1. Hg2O4S (P2/c, No. 13): HSE06 lattice parameter a 6.275 angstrom, unit cell dimension b 4.620 angstrom, lattice constant c 8.563 angstrom, beta 92.84 deg; vs experiment: a = 6.277, b = 4.429, c = 8.36 Å (single crystal, 295 K, single-crystal X-ray diffraction, on the paper's own axes)
2. C2LuNi (Amm2, No. 38): HSEsol lattice parameter a 3.430 angstrom, unit cell dimension b 4.421 angstrom, lattice constant c 5.896 angstrom; vs experiment: a = 3.45, b = 4.479, c = 5.986 Å (295 K, powder X-ray diffraction, on the paper's own axes)